Calculated properties

Crystal  Symmetry  Case  Method  Calculated E$_{g}$ [eV]  measured
Au5Ag4In2  Pbam  -  GGA-PBEsol  0.00  -
hexagonal N1 Pd1 Ti2(11$\bar{2}$0) slab  P6$_{3}$/mmc, no. 194  4.4 Å thick film  HSE  0.00  -
ScNbGe  -  (001) film, about 7 Å thick (on the ordered crystal's own axes)  BEEF-vdW  0.00  -
Hf2SSe3  P2/m  -  HSE06+D3  1.18  Hf2SSe3 (alloy, P-3m1): band gap 1.35 eV (300 K, optical absorption edge)